First-principles data

Within r2SCAN+DMFT at 600 K with a fixed double counting, rhombohedral Mn3CoSi4 in R3 is found to have a T_vis of a 10 nm metal film from DMFT of 29 %, a paramagnetic gap from the DMFT optics calculation of 0.0 eV, a DMFT optical conductivity integrated up to 0.5 eV, normalized to the band-structure value of 99 %, an absorption coefficient at a wavelength of 5000 nm from dynamical mean-field theory of 15.2 per μm, a R(5000 nm) from DMFT of 72 % and a solar-weighted absorptance of a smooth, flat surface from dynamical mean-field theory of 53.2 %.
Within DFT (r2SCAN), monoclinic NiPt3Si4(210) in P21/m (spin-unpolarized) is found to have an E_surf of 1.4 J m⁻².
Within DFT (r2SCAN), tetragonal NdSc(PO4)2 in I-4m2 is found to have a phonon thermal conductivity κ_ph in the direction where it is highest, from the Boltzmann equation with r2SCAN at 300 K of 4.13 W/(m K).
Ag2CuMnO4 in C2/m (temperature: 300, grain: 20) was studied in Boltzmann equation in r2SCAN+U, where its r2SCAN+U BTE mode-averaged phonon linewidth normalized by frequency at 300 K equals 1.09 % and its κ_C/(κ_P + κ_C) at T = 300 K (r2SCAN+U phonon BTE) equals 0.98 %.
Within DFT (r2SCAN), orthorhombic Ag3Cd2 in Fdd2 is found to have a mean atomic volume of 18 Å3/atom.
LiGaS2 in Pna21 was studied in HSE06 with spin-orbit coupling where it matters, averaged at 300 K, over all directions, where its avg. m_h* at the HSE06 level equals 1.07 mₑ.
rhombohedral NaInSe2 in R-3m was studied in DFT (r2SCAN), where its r2SCAN phonon thermal conductivity in the a direction at 300 K from Boltzmann transport theory equals 2.31 W/(m K), its b-axis κ_l at T = 300 K obtained by solving the BTE with the r²SCAN functional equals 2.31 W/(m K), its κ_ph ∥ c (300 K, BTE, r2SCAN) equals 1.13 W/(m K), its cutoff MFP giving half of the total lattice thermal conductivity at 300 K by the BTE with the r2SCAN meta-GGA equals 6.2 nm, its isotopically pure average lattice thermal conductivity at 300 K (r2SCAN, BTE) equals 1.93 W/(m K) and its 4-phonon to total scattering rate ratio for heat-carrying modes (phonon BTE, r2SCAN, 300 K) equals 12.5 %.
Within DFT (r2SCAN), rhombohedral Mn4Fe3Al(10-11) in R-3m is found to have an E_surf of 1.8 J m⁻².
rhombohedral Y3ZrO6 in R-3 was studied in the Bethe-Salpeter equation for an X-ray absorption spectrum (on r2SCAN's bands) (remark: at one of O's 2 sites), where its O K-edge XANES first-peak cross section (BSE) equals 1.63 Mb.
Within hybrid DFT (HSE06), orthorhombic Ba2Al2O5 in Pbca is found to have an enthalpy of formation of -3.0 eV/atom.
Within Boltzmann equation in r2SCAN, with Ag's mass set to 63.5, orthorhombic Ca2AgCoN2 in Pmmm (temperature: 300, mass of: Ag, mass: 63.5) (remark: without scattering by spins) is found to have a κ_L along b at 300 K (r2SCAN, phonon BTE, modified mass for one element) of 5.10 W/(m K) and a lattice thermal conductivity along the c axis at 300 K (BTE, r2SCAN, one element's mass modified) of 2.22 W/(m K).
Within an optimally tuned hybrid (PBE-based, with a spin-orbit correction), monoclinic TiW2O8 in C2/m is found to have a calculated E_g^dir − E_g (optimally tuned hybrid) of 0.02 eV.
Within r2SCAN, static, by perturbation theory, monoclinic Mg2ZnSe2S in Cc is found to have a powder-averaged static SHG coefficient of 4.83 pm/V and a largest static nonlinear optical coefficient d for parallel polarisations of 6.90 pm/V.
orthorhombic La3InTe6 in Cmc21 was studied in DD-RSH-CAM with spin-orbit coupling, where its calculated DD-RSH-CAM E_g(min. direct) − E_g(fundamental) equals 0.16 eV.
Experiment gives YBO2Se (Cmc21) a band gap of 3.45 eV (optical). orthorhombic YBO2Se in Cmc21 was studied in hybrid DFT (HSE06), where its calculated electronic band gap equals 3.2 eV.
Within r2SCAN+rVV10, tetragonal ZrO2(101) is found to have an ionisation energy of 7.3 eV.